{"formula": "platinum nickel sulfide PtNi3S6", "sg": "R3, no. 146", "xc": "r2SCAN meta-GGA", "remark": "without LO-TO splitting", "highest optical phonon frequency at Γ [cm-1]": 369}
{"formula": "Tl2O2ClI", "sg": "Pmm2, no. 25", "case": "(001)-plane biaxial strain: +1.2%", "xc": "r2SCAN+D3(BJ)", "remark": "without LO-TO splitting", "highest optical phonon frequency at Γ [cm-1]": 527}
{"formula": "indium gallium aluminum phosphide In2GaAlP4", "sg": "Pm, no. 6", "case": "-1% uniaxial deformation along [010]", "xc": "HSE06 hybrid DFT", "remark": "without LO-TO splitting", "highest optical phonon frequency at Γ [cm-1]": 425}
{"formula": "ZrGaAl2", "sg": "I4/mmm", "case": "at 10 GPa", "xc": "MACE-MPA-0 (machine-learned potential)", "remark": "without LO-TO splitting", "highest optical phonon frequency at Γ [cm-1]": 336}
{"formula": "Ag2AlBSe4", "sg": "I-4", "xc": "r2SCAN meta-GGA", "remark": "without LO-TO splitting", "highest optical phonon frequency at Γ [cm-1]": 539}
{"formula": "VMo3Cu4Al4", "sg": "I4mm", "xc": "MACE-MPA-0 (machine-learned potential)", "remark": "without LO-TO splitting", "highest optical phonon frequency at Γ [cm-1]": 292}
{"formula": "silver silicide AgSi", "sg": "Immm, no. 71", "xc": "r2SCAN meta-GGA", "remark": "without LO-TO splitting", "highest optical phonon frequency at Γ [cm-1]": 407}
{"formula": "thortveitite-type indium disilicate", "case": "-0.8% uniaxial deformation along [010]", "xc": "r2SCAN meta-GGA", "remark": "without LO-TO splitting", "highest optical phonon frequency at Γ [cm-1]": 1151, "expt.": "unstrained In2Si2O7 (C2/m): highest zone-centre phonon = 1175 cm⁻¹ (infrared spectroscopy)"}
{"formula": "cesium beryllium phosphide Cs4BeP2", "sg": "R-3m, no. 166", "xc": "r2SCAN meta-GGA", "remark": "without LO-TO splitting", "highest optical phonon frequency at Γ [cm-1]": 859}
{"formula": "Zr2WNi", "sg": "P4/mmm", "xc": "HSEsol", "remark": "without LO-TO splitting", "highest optical phonon frequency at Γ [cm-1]": 249}
{"formula": "scandium indium gallium nitride Sc2InGaN4", "sg": "R-3m, no. 166", "xc": "DFT (PBEsol)", "remark": "without LO-TO splitting", "highest optical phonon frequency at Γ [cm-1]": 628}
{"formula": "Na3Ba2CaP2Bi", "sg": "Amm2, no. 38", "xc": "PET-MAD-S 1.6 (machine-learned potential)", "remark": "without LO-TO splitting", "highest optical phonon frequency at Γ [cm-1]": 223}
{"formula": "NiPtAl2 intermetallic", "sg": "Fm-3m, no. 225", "xc": "EAM (force field)", "remark": "without LO-TO splitting", "highest optical phonon frequency at Γ [cm-1]": 258}
{"formula": "BaCa2Zn intermetallic", "sg": "P4/mmm, no. 123", "xc": "HSE06 hybrid DFT", "remark": "without LO-TO splitting", "highest optical phonon frequency at Γ [cm-1]": 148}
{"formula": "CuAl4 intermetallic", "sg": "R-3m, no. 166", "xc": "HSE06 hybrid DFT", "remark": "without LO-TO splitting", "highest optical phonon frequency at Γ [cm-1]": 321}
{"formula": "RbBiTe2", "sg": "R-3m", "xc": "PET-OMAD-S (machine-learned potential)", "remark": "without LO-TO splitting", "highest optical phonon frequency at Γ [cm-1]": 125}
{"formula": "zinc indium zirconium nitride ZnIn2ZrN4", "sg": "I-4, no. 82", "xc": "DFT (PBEsol)", "remark": "without LO-TO splitting", "highest optical phonon frequency at Γ [cm-1]": 676}
{"formula": "bismuth iron oxide Bi3FeO", "sg": "Pm-3m, no. 221", "case": "at the lattice parameters of Bi3GaO", "xc": "DFT (PBEsol)", "remark": "without LO-TO splitting", "highest optical phonon frequency at Γ [cm-1]": 164}
{"formula": "antifluorite magnesium silicide", "case": "(111)-plane biaxial strain: +2%", "xc": "DFT (PBEsol)", "remark": "without LO-TO splitting", "highest optical phonon frequency at Γ [cm-1]": 285, "expt.": "unstrained Mg2Si (Fm-3m): highest zone-centre phonon = 267 cm⁻¹ (at 300 K)"}
{"formula": "GaHBr", "sg": "Immm, no. 71", "xc": "DFT (PBEsol)", "remark": "without LO-TO splitting", "highest optical phonon frequency at Γ [cm-1]": 4170}
{"formula": "scandium yttrium nitride Sc2YN3", "sg": "P-3m1, no. 164", "xc": "r2SCAN meta-GGA", "remark": "without LO-TO splitting", "highest optical phonon frequency at Γ [cm-1]": 634}
{"formula": "Pt3Rh intermetallic", "sg": "Pm-3m, no. 221", "case": "2 GPa", "xc": "r2SCAN meta-GGA", "remark": "without LO-TO splitting", "highest optical phonon frequency at Γ [cm-1]": 208}
{"formula": "SbSO", "sg": "I4/mmm, no. 139", "case": "+2% uniaxial deformation along [110]", "xc": "HSE06 hybrid DFT", "remark": "without LO-TO splitting", "highest optical phonon frequency at Γ [cm-1]": 539}
{"formula": "Y2SiAlC", "sg": "P4/mmm, no. 123", "xc": "PET-OMat-S (machine-learned potential)", "remark": "without LO-TO splitting", "highest optical phonon frequency at Γ [cm-1]": 787}
{"formula": "CuIn2 intermetallic", "sg": "Fm-3m, no. 225", "xc": "DFT (PBEsol)", "remark": "without LO-TO splitting", "highest optical phonon frequency at Γ [cm-1]": 159}
{"formula": "magnesium mercury zinc sulfide Mg2Hg2ZnS5", "sg": "R3m, no. 160", "case": "-2.25% biaxial strain in (11-20), no Poisson relaxation", "xc": "r2SCAN meta-GGA", "remark": "without LO-TO splitting", "highest optical phonon frequency at Γ [cm-1]": 416}
{"formula": "BaMgAu intermetallic", "sg": "P-6m2, no. 187", "xc": "r2SCAN meta-GGA", "remark": "without LO-TO splitting", "highest optical phonon frequency at Γ [cm-1]": 220}
{"formula": "InGaPSb", "sg": "R3m, no. 160", "xc": "DFT (PBEsol)", "remark": "without LO-TO splitting", "highest optical phonon frequency at Γ [cm-1]": 337}
{"formula": "In2PBi", "sg": "I-42d, no. 122", "xc": "PET-OMAD-S (machine-learned potential)", "remark": "without LO-TO splitting", "highest optical phonon frequency at Γ [cm-1]": 300}
{"formula": "CdBe7S5Se3", "sg": "P3m1, no. 156", "xc": "DFT (PBEsol)", "remark": "without LO-TO splitting", "highest optical phonon frequency at Γ [cm-1]": 635}
{"formula": "delta′-Ti2N", "sg": "I41/amd", "case": "-1% biaxial strain in the (100) plane", "xc": "r2SCAN meta-GGA", "remark": "without LO-TO splitting", "highest optical phonon frequency at Γ [cm-1]": 648}
{"formula": "ScPdGa5 intermetallic", "sg": "P4/mmm, no. 123", "xc": "DFT (PBEsol)", "remark": "without LO-TO splitting", "highest optical phonon frequency at Γ [cm-1]": 247}